r2SCAN+rVV10 predicts that ordered InTe₀.₅Se₀.₅ in P-6m2 has an average vibrational frequency of the indium atoms of 115 cm^-1, an average vibrational frequency of the tellurium atoms of 107 cm^-1 and an average vibrational frequency of the selenium atoms of 134 cm^-1.
r2SCAN gives Ba₃DyRu₂O₉ in P6₃/mmc an average vibrational frequency of the barium atoms of 90 cm^-1, an average vibrational frequency of the dysprosium atoms of 153 cm^-1, an average vibrational frequency of the ruthenium atoms of 268 cm^-1 and an average vibrational frequency of the oxygen atoms of 382 cm^-1.
r2SCAN gives ordered Ga₀.₂₅Al₀.₇₅P in P-43m an average vibrational frequency of the gallium atoms of 175 cm^-1, an average vibrational frequency of the aluminum atoms of 313 cm^-1 and an average vibrational frequency of the phosphorus atoms of 309 cm^-1.
r2SCAN+rVV10 gives MnIn2Se2S2 in C2 an average vibrational frequency of the manganese atoms of 162 cm^-1, an average vibrational frequency of the indium atoms of 124 cm^-1, an average vibrational frequency of the selenium atoms of 145 cm^-1 and an average vibrational frequency of the sulfur atoms of 240 cm^-1.
r2SCAN+rVV10 predicts that ordered Hg₀.₂₅Cd₀.₇₅S in Pmn2₁ has an average vibrational frequency of the mercury atoms of 57 cm^-1, an average vibrational frequency of the cadmium atoms of 99 cm^-1 and an average vibrational frequency of the sulfur atoms of 248 cm^-1.
r2SCAN predicts that TiSn3O8 in Immm has an average vibrational frequency of the titanium atoms of 289 cm^-1, an average vibrational frequency of the tin atoms of 211 cm^-1 and an average vibrational frequency of the oxygen atoms of 460 cm^-1.
r2SCAN gives Cu₂InAlSe₂S₂ in C2 an average vibrational frequency of the copper atoms of 110 cm^-1, an average vibrational frequency of the indium atoms of 124 cm^-1, an average vibrational frequency of the aluminum atoms of 313 cm^-1, an average vibrational frequency of the selenium atoms of 160 cm^-1 and an average vibrational frequency of the sulfur atoms of 267 cm^-1.
r2SCAN predicts that BaAs₂O₆ in C2/c has an average vibrational frequency of the barium atoms of 97 cm^-1, an average vibrational frequency of the arsenic atoms of 312 cm^-1 and an average vibrational frequency of the oxygen atoms of 477 cm^-1.
r2SCAN+U predicts that CaMgCoF₆ in P-31c has an average vibrational frequency of the calcium atoms of 227 cm^-1, an average vibrational frequency of the magnesium atoms of 352 cm^-1, an average vibrational frequency of the cobalt atoms of 222 cm^-1 and an average vibrational frequency of the fluorine atoms of 288 cm^-1.
r2SCAN+rVV10 gives Cs₃As₂Cl₉ in P-3m1 an average vibrational frequency of the cesium atoms of 54 cm^-1, an average vibrational frequency of the arsenic atoms of 158 cm^-1 and an average vibrational frequency of the chlorine atoms of 142 cm^-1.
r2SCAN gives Nb₁₀Si₆C in P-31m an average vibrational frequency of the niobium atoms of 195 cm^-1, an average vibrational frequency of the silicon atoms of 326 cm^-1 and an average vibrational frequency of the carbon atoms of 546 cm^-1.
r2SCAN gives Ta₂O₅ in Pbam an average vibrational frequency of the tantalum atoms of 195 cm^-1 and an average vibrational frequency of the oxygen atoms of 449 cm^-1.
r2SCAN predicts that Sr₄Ir₆O₁₉ in I23 has an average vibrational frequency of the strontium atoms of 113 cm^-1, an average vibrational frequency of the iridium atoms of 193 cm^-1 and an average vibrational frequency of the oxygen atoms of 439 cm^-1.
r2SCAN predicts that CrSi₂ in Fddd has an average phonon wavenumber of 328 cm^-1, a Debye characteristic temperature from the first moment of the phonon spectrum of 629 K, a maximum phonon gap of 0 cm^-1, a zero-point energy (ZPE) of 61.0 meV/atom and a constant-volume specific heat capacity at 298 K of 0.559 J/(g K). In the lab, CrSi2 (P6222) shows a Debye temperature of 793 K (single crystal, from elastic constants, from the single-crystal elastic constants of Nakamura).
r2SCAN predicts that YRu4Sn6 in I-42m has an average vibrational frequency of the yttrium atoms of 93 cm^-1, an average vibrational frequency of the ruthenium atoms of 179 cm^-1 and an average vibrational frequency of the tin atoms of 132 cm^-1.
r2SCAN predicts that Ta₃W in Immm has an average vibrational frequency of the tantalum atoms of 135 cm^-1 and an average vibrational frequency of the tungsten atoms of 144 cm^-1.
r2SCAN predicts that Ti(TeO3)2 in P21/c has an average vibrational frequency of the titanium atoms of 299 cm^-1, an average vibrational frequency of the tellurium atoms of 178 cm^-1 and an average vibrational frequency of the oxygen atoms of 419 cm^-1.
r2SCAN gives ordered Zr₀.₂₅Ti₀.₇₅N in Cmmm an average vibrational frequency of the zirconium atoms of 218 cm^-1, an average vibrational frequency of the titanium atoms of 231 cm^-1 and an average vibrational frequency of the nitrogen atoms of 511 cm^-1.
r2SCAN+rVV10 gives Ca2ZnSb2 in Ibam an average phonon wavenumber of 129 cm^-1, a Debye characteristic temperature from the first moment of the phonon spectrum of 247 K, a maximum phonon gap of 0 cm^-1, a zero-point energy (ZPE) of 24.0 meV/atom and a constant-volume specific heat capacity at 298 K of 0.309 J/(g K).
r2SCAN+U gives FeIn(BO₃)₂ in R-3 an average vibrational frequency of the iron atoms of 249 cm^-1, an average vibrational frequency of the indium atoms of 168 cm^-1, an average vibrational frequency of the boron atoms of 895 cm^-1 and an average vibrational frequency of the oxygen atoms of 519 cm^-1.
r2SCAN gives Ca₃Cu₂Zn₂As₄ in P-3m1 an average phonon wavenumber of 153 cm^-1, a Debye characteristic temperature from the first moment of the phonon spectrum of 294 K, a maximum phonon gap of 0 cm^-1, a zero-point energy (ZPE) of 28.5 meV/atom and a constant-volume specific heat capacity at 298 K of 0.385 J/(g K).
r2SCAN+U predicts that YVO₃ in P6₃cm has an average vibrational frequency of the yttrium atoms of 198 cm^-1, an average vibrational frequency of the vanadium atoms of 265 cm^-1 and an average vibrational frequency of the oxygen atoms of 412 cm^-1.
r2SCAN gives CoInCrS3 in P21/m an average phonon wavenumber of 197 cm^-1, a Debye characteristic temperature from the first moment of the phonon spectrum of 379 K, a maximum phonon gap of 13 cm^-1, a zero-point energy (ZPE) of 36.7 meV/atom and a constant-volume specific heat capacity at 298 K of 0.424 J/(g K).
r2SCAN gives ZrNb₂C₂ in Immm an average vibrational frequency of the zirconium atoms of 187 cm^-1, an average vibrational frequency of the niobium atoms of 219 cm^-1 and an average vibrational frequency of the carbon atoms of 585 cm^-1.